Computed values

SiTeS (space group P2_1/c) | HSE06 | computed smallest direct gap: 2.80 eV
CdIn2Se4 (space group I-42m) | HSE06 | computed smallest direct gap: 1.66 eV [measured: CdIn2Se4 (β): smallest direct gap 1.49 eV (300 K, unpolarized, absorption)]
Ruddlesden-Popper Sr2TiO4 (space group I4/mmm) | HSE06 | computed smallest direct gap: 3.71 eV
monoclinic RbTaO3 (space group C2/m) | HSE06 | computed smallest direct gap: 5.25 eV
La3Al5O12 garnet | HSE06 | computed smallest direct gap: 5.24 eV | computed band gap including spin-orbit coupling: 5.23 eV | mass density: 5.21 g/cm^3 | E_compound − E_competing phases: 55 meV/atom
Ge5As2Te8 (space group P-3m1) | HSE06 | computed smallest direct gap: 0.36 eV
Gd2MoO6 (space group C2/c) | HSE06 | computed smallest direct gap: 3.46 eV | computed band gap including spin-orbit coupling: 3.45 eV [measured: band gap 3.28 eV (powder, absorption edge from reflection spectrum)]
Cd2Si2As3P (space group C2) | HSE06 | computed smallest direct gap: 1.73 eV | computed band gap including spin-orbit coupling: 1.69 eV | mass density: 4.79 g/cm^3 | E_compound − E_competing phases: 3 meV/atom